Compound & Space group & System & Functional & Remark & Result & experiment \\
\hline
monoclinic IrCoCu4Al6 & P2/m & - & SevenNet-l3i5 (machine-learned potential) & - & V/N 13.8 Å^3/atom & - \\
TiGeSi & F222, #22 & - & DFT (PBEsol) & doubtful: it includes the strain energy of another functional's geometry & enthalpy of formation -0.57 eV/atom & - \\
Ga$_{4}$Se$_{3}$S & P$\bar{6}$m2, #187 & - & PET-MAD-S 1.6+D3(BJ) (machine-learned potential) & - & enthalpy of formation -0.72 eV/atom & - \\
NbSi$_{2}$ & I4/mmm, #139 & cell parameters taken from MoSi$_{2}$ & PET-MAD-S 1.6 (machine-learned potential) & - & softest optical mode frequency at q = 0 (negative if unstable) 328.1 cm-1 & - \\
Na$_{2}$MnOF$_{4}$ & Cmc2$_{1}$, #36 & - & r2SCAN meta-GGA & - & maximum local spin moment 2.770 μ_B & - \\
Ni$_{2}$Cu$_{3}$ & I4/mmm, #139 & uniaxially strained by +3% along [110] & MEAM (force field) & - & V/N 11.5 Å^3/atom & - \\
Mg$_{6}$CoNi$_{2}$ & P2, #3 & - & DFT (PBEsol) & - & V/N 16.6 Å^3/atom & - \\
cubic LaAlO$_{3}$ & Pm$\bar{3}$m, #221 & ε$_{biax}$ = +3% in the (110) plane, all other strains zero & SCAN & - & strain-induced change in total energy 28.88 meV/atom; average of the two in-plane principal stresses (tension taken as positive) 13.73 GPa & - \\
Au2Pb & Fd-3m & +0.8% biaxial strain in the (001) plane & r2SCAN meta-GGA & - & average distance from each atom to its closest neighbor 3.000 angstrom; shortest Pb–X distance (X in the first shell) 3.315 angstrom; maximum distance from Pb to its first-shell neighbors 3.492 angstrom & - \\
Na$_{2}$PdC$_{2}$ & P$\bar{3}$m1, #164 & (0001) plane strained biaxially by +1% & HSE06@PBE & - & computed E$_{g}$ (direct) 1.700 eV & unstrained Na2PdC2 (P-3m1): smallest direct gap 2.09 eV (powder, diffuse reflectance) \\
zinc-blende CdS & - & - & DFT (PBEsol) & - & computed VBM–CBM gap 0.90 eV & band gap 2.4 eV (sphalerite) \\
HfZrO$_{4}$ & P$\bar{4}$m2, #115 & uniaxially strained by +1% along [001] & PET-OMAD-S (machine-learned potential) & - & V/N 11.1 Å^3/atom & - \\